DFT results

Experimentally, unstrained TlCl (Pm-3m) has a zone-centre TO phonon of 63 cm⁻¹ (infrared reflectivity oscillator fit). PBE predicts that TlCl (space group Fm-3m) (+0.75% shear strain between [110] and [001]) (remark: without LO-TO splitting) has a highest phonon wavenumber at q = 0 (without LO–TO splitting) of 61 cm-1.
LDA gives CsCl-type RuAl ([001] axis strained uniaxially by -4.5%) (remark: without LO-TO splitting) a highest phonon wavenumber at q = 0 (without LO–TO splitting) of 339 cm-1.
PBEsol predicts that HfIn3N4 (space group Pm-3m) (at the lattice parameters of HfSc3N4) (remark: without LO-TO splitting) has a highest phonon wavenumber at q = 0 (without LO–TO splitting) of 578 cm-1.
In experiments on unstrained Pd3P2S8 (P-3m1), the highest zone-centre phonon is 720 cm⁻¹ (Raman). PBE+D3(BJ) gives Pd3P2S8 (space group P-3m1) ([1-100] axis strained uniaxially by -1.5%) (remark: without LO-TO splitting) a highest phonon wavenumber at q = 0 (without LO–TO splitting) of 701 cm-1.
PBE+D3(BJ) predicts that TiSnSe4 (space group P3m1) (remark: without LO-TO splitting) has a highest phonon wavenumber at q = 0 (without LO–TO splitting) of 271 cm-1.
r2SCAN gives InLiO (space group P4/mmm) (+1.5% biaxial strain in the (001) plane) (remark: without LO-TO splitting) a highest phonon wavenumber at q = 0 (without LO–TO splitting) of 374 cm-1.
PBEsol gives δ-YH2 (space group Fm-3m) (remark: without LO-TO splitting) a highest phonon wavenumber at q = 0 (without LO–TO splitting) of 1120 cm-1.
PET-OMat-S (machine-learned potential) predicts that tetrataenite (NiFe) (remark: without LO-TO splitting) has a highest phonon wavenumber at q = 0 (without LO–TO splitting) of 283 cm-1.
In the lab, unstrained Se (trigonal, P3121) shows a highest zone-centre phonon of 237 cm⁻¹ (A1 Raman). PBEsol+D3 predicts that trigonal Se (space group P3221) (-0.8% biaxial strain parallel to (0001)) (remark: without LO-TO splitting) has a highest phonon wavenumber at q = 0 (without LO–TO splitting) of 200 cm-1.
PET-MAD-S 1.6 (machine-learned potential) gives Al7P6As (space group R3m) (remark: without LO-TO splitting) a highest phonon wavenumber at q = 0 (without LO–TO splitting) of 481 cm-1.
In experiments on ThTi2O6 (C2/m), the highest zone-centre phonon is 765 cm⁻¹ (brannerite (monoclinic), ceramic, Raman spectroscopy). PBEsol gives ThTi2O6 (space group C2/m) (remark: without LO-TO splitting) a highest phonon wavenumber at q = 0 (without LO–TO splitting) of 751 cm-1.
PBEsol gives MgBi2TiS6 (space group R3) (remark: without LO-TO splitting) a highest phonon wavenumber at q = 0 (without LO–TO splitting) of 342 cm-1.
PBE gives PbSrHf2O6 (space group I-42m) (remark: without LO-TO splitting) a highest phonon wavenumber at q = 0 (without LO–TO splitting) of 784 cm-1.
PBE+D3(BJ) predicts that BiAsSe2Te (space group R3m) (remark: without LO-TO splitting) has a highest phonon wavenumber at q = 0 (without LO–TO splitting) of 198 cm-1.
LDA gives MgAg2 (space group Immm) ([001] axis strained uniaxially by -2.25%) (remark: without LO-TO splitting) a highest phonon wavenumber at q = 0 (without LO–TO splitting) of 248 cm-1.
In experiments on WSe2 (P63/mmc), the highest zone-centre phonon is 310 cm⁻¹ (resonant Raman scattering). rev-vdW-DF2 predicts that 2H-WSe2 (space group P63/mmc) (remark: without LO-TO splitting) has a highest phonon wavenumber at q = 0 (without LO–TO splitting) of 300 cm-1.
MEAM (force field) predicts that B2 PdAl (space group Pm-3m) (-0.5% biaxial strain parallel to (110)) (remark: without LO-TO splitting) has a highest phonon wavenumber at q = 0 (without LO–TO splitting) of 267 cm-1.
PET-OMat-S (machine-learned potential) gives Co4NiSi10 (space group I4/mmm) (remark: without LO-TO splitting) a highest phonon wavenumber at q = 0 (without LO–TO splitting) of 380 cm-1.
PBEsol predicts that B2 MgAg (+0.75% biaxial strain parallel to (111)) (remark: without LO-TO splitting) has a highest phonon wavenumber at q = 0 (without LO–TO splitting) of 211 cm-1.
PBE gives SnGe3 (space group P63mc) (+1% biaxial strain parallel to (0001)) (remark: without LO-TO splitting) a highest phonon wavenumber at q = 0 (without LO–TO splitting) of 245 cm-1.
PET-MAD-S 1.6 (machine-learned potential) predicts that Sc4N3F3 (space group C2) (remark: without LO-TO splitting) has a highest phonon wavenumber at q = 0 (without LO–TO splitting) of 681 cm-1.
PBE predicts that Nb4CN3 (space group Pm-3m) (remark: without LO-TO splitting) has a highest phonon wavenumber at q = 0 (without LO–TO splitting) of 552 cm-1.
LDA+SOC predicts that MoC (space group F-43m) (remark: without LO-TO splitting) has a highest phonon wavenumber at q = 0 (without LO–TO splitting) of 598 cm-1.
PET-MAD-S 1.6 (machine-learned potential) predicts that Ti2P4S (space group P-6m2) (remark: without LO-TO splitting) has a highest phonon wavenumber at q = 0 (without LO–TO splitting) of 466 cm-1.
SevenNet-0 (machine-learned potential) gives InB3P2Sb2 (space group R3m) (remark: without LO-TO splitting) a highest phonon wavenumber at q = 0 (without LO–TO splitting) of 691 cm-1.
MACE-MPA-0+D3(BJ) (machine-learned potential) predicts that beta-TeO3 (remark: without LO-TO splitting) has a highest phonon wavenumber at q = 0 (without LO–TO splitting) of 771 cm-1.
MACE-MPA-0 (machine-learned potential) gives Ir2Cu3Al3 (space group P-6m2) (remark: without LO-TO splitting) a highest phonon wavenumber at q = 0 (without LO–TO splitting) of 380 cm-1.
SevenNet-0 (machine-learned potential) predicts that HfTaCrN3 (space group Imm2) (remark: without LO-TO splitting) has a highest phonon wavenumber at q = 0 (without LO–TO splitting) of 487 cm-1.
PET-MAD-S 1.6 (machine-learned potential) predicts that HfMo2N3 (space group Cm) (remark: without LO-TO splitting) has a highest phonon wavenumber at q = 0 (without LO–TO splitting) of 568 cm-1.
PET-OMat-S+D3(BJ) (machine-learned potential) gives SnPtS4 (space group P2/m) (at 4 GPa) (remark: without LO-TO splitting) a highest phonon wavenumber at q = 0 (without LO–TO splitting) of 350 cm-1.
PBE predicts that SnSi3Ge4 (space group Amm2) (-3% biaxial strain parallel to (001)) (remark: without LO-TO splitting) has a highest phonon wavenumber at q = 0 (without LO–TO splitting) of 397 cm-1.
PBE predicts that Cd2SSe (space group P3m1) (remark: without LO-TO splitting) has a highest phonon wavenumber at q = 0 (without LO–TO splitting) of 248 cm-1.